Computed values

ordered In0.25Ga0.75N in P-4m2 by PET-MAD-S 1.6 (machine-learned potential) -> mean lattice thermal conductivity at 300 K 87.94 W/(m K), lattice thermal conductivity across the c axis at 300 K 101.0 W/(m K), lattice thermal conductivity along the c axis at 300 K 61.74 W/(m K), mean lattice thermal conductivity at 300 K with a single isotope of each element 100.8 W/(m K); vs expt.: In0.25Ga0.75N (alloy, P63mc): thermal conductivity = 2.8 W/(m K) (film, 608 nm, 295 K, time-domain thermoreflectance)
Sc-Co-Ni-Pt compound Sc6Co2Ni3Pt in I4mm by r²SCAN -> density of states within about 0.4 eV of the Fermi level 0.514 states/eV per atom, spin polarisation near the Fermi level 14.52 %, largest spin moment on one atom 1.343 μB
Ti-Hf-Al compound Ti6HfAl in P-6m2, +1% biaxial strain in the (0001) plane by r²SCAN -> lowest optical phonon at the zone centre (negative if imaginary) 92.28 cm⁻¹
Si2Sb2Te5Se in P1 by rVV10 -> hole mass (harmonic mean over directions) 0.371 m_e, shear modulus (Hill average) 13.69 GPa, Young's modulus (Hill average) 35.14 GPa, highest zone-centre vibration of the computed cell 473.0 cm⁻¹, energy of mixing from SiSbTe3 and SiSbSe3 in the R-3 structure 3.094 meV/atom, Poisson's ratio (Hill average) 0.283
Ti-Pd-Ir-Au compound TiPdIrAu in I-4m2 by LDA -> density of states within about 0.2 eV of the Fermi level 0.483 states/eV per atom, mean Fermi velocity 4.323 10⁵ m/s
ScBiSb2Se2Te4 in Pm by optB88-vdW (remark: doubtful: it includes the strain energy of another functional's geometry) -> energy of mixing from ScSb3Se2Te4 and ScBi3Se2Te4 in the Pm structure -1.644 meV/atom
Cu3TaS3Te in R3m by HSE06 (remark: without LO-TO splitting) -> top optical phonon 427 cm-1
GaAl2P2Sb in I-4m2 by PET-MAD-S 1.6 (machine-learned potential) -> lowest optical phonon at the zone centre (negative if imaginary) 79.63 cm⁻¹